Simulation summary

r²SCAN gives Al$_{4}$GeSb$_{2}$Se in I$\bar{4}$2m a B$_{0}$ of 58 GPa.
r²SCAN predicts that Mg$_{2}$C$_{3}$ in C2/m has a lattice constant a of 4.774 Å, a unit cell dimension b of 4.678 Å, a unit-cell edge length c of 5.011 Å, a density ρ of 2.592 g cm⁻³, a mean NN distance of 1.687 Å and a β (conventional cell) of 104.3 °. Experimentally, Mg2C3 (C2/m) has a = 4.831, b = 4.7 Å (synchrotron powder X-ray diffraction, on the paper's own axes) and a density of 2.58 g/cm³ (β, monoclinic).
HSE predicts that RbKNaP in P6$_{3}$mc has a theoretical E$_{g}$^dir of 0.882 eV.
WC gives SnGe$_{4}$Pb in P3m1 a density of states within about 0.2 eV of the Fermi energy of 0.130 states/eV per atom.
GGA-PBEsol predicts that layered LiCrO2 in R-3m (-0.8% uniaxial strain along [0001]) (remark: not the ground state) has a V/N of 8.6 Å³/atom. Experimentally, unstrained LiCrO2 (R-3m) has a volume of 8.76 Å³/atom (diffraction).
HSE predicts that fluorite TiO2 in Fm-3m has a theoretical VBM–CBM gap of 2.61 eV. Experimentally, TiO2 (anatase, I41/amd) has a band gap of 3.18 eV.
GGA-PBEsol predicts that InAl5N6 in P3m1 (-3% biaxial strain in the (0001) plane, other dimensions held) has a hole effective mass (harmonic mean over directions) of 0.773 m_e, an E$_{strain}$ of 31.22 meV per atom and an average in-plane normal stress (+ tensile, − compressive) of -15.58 GPa.
PBEsol+D3 gives Ba$_{2}$BiSb$_{3}$S$_{8}$ in Cm a theoretical E$_{g}$^dir of 1.160 eV.
GAM predicts that Cr5Al2CN2 in R-3m (spins ferromagnetic) (remark: doubtful: it includes the strain energy of another functional's geometry) has a formation energy from the elements of 0.09 eV/atom.
GGA-PBEsol predicts that CsPrS$_{2}$ in R$\bar{3}$m (remark: doubtful) has a density of states within about 0.2 eV of the Fermi energy of 1.615 states/eV per atom.
N12-SX predicts that SbGa$_{3}$Se$_{6}$ in P2$_{1}$/m (with the lattice vectors of SbAs$_{3}$Se$_{6}$) has a theoretical E$_{g}$^dir of 1.470 eV.
MEAM (force field) gives CrFe2Ni5 in I4/mmm a B$_{0}$ of 185 GPa.
GGA-PBEsol gives Ni$_{4}$GaGe$_{3}$ in R3 a formation energy from the elements of -0.31 eV/atom.
GGA-PBEsol predicts that ordered Mo$_{2}$Si$_{0.5}$Ge$_{0.5}$ in Pmc2$_{1}$ (remark: without LO-TO splitting) has a highest Γ-point phonon frequency of 356 1/cm.
GGA-PBEsol gives MnFe$_{2}$ in Cmcm a lattice constant a of 2.440 Å, a unit cell dimension b of 12.68 Å, a unit-cell edge length c of 3.861 Å, a density ρ of 9.261 g cm⁻³ and a mean NN distance of 2.387 Å.
optB88-vdW gives LuNb$_{2}$Al$_{4}$ in I4/mmm a V/N of 18.3 Å³/atom.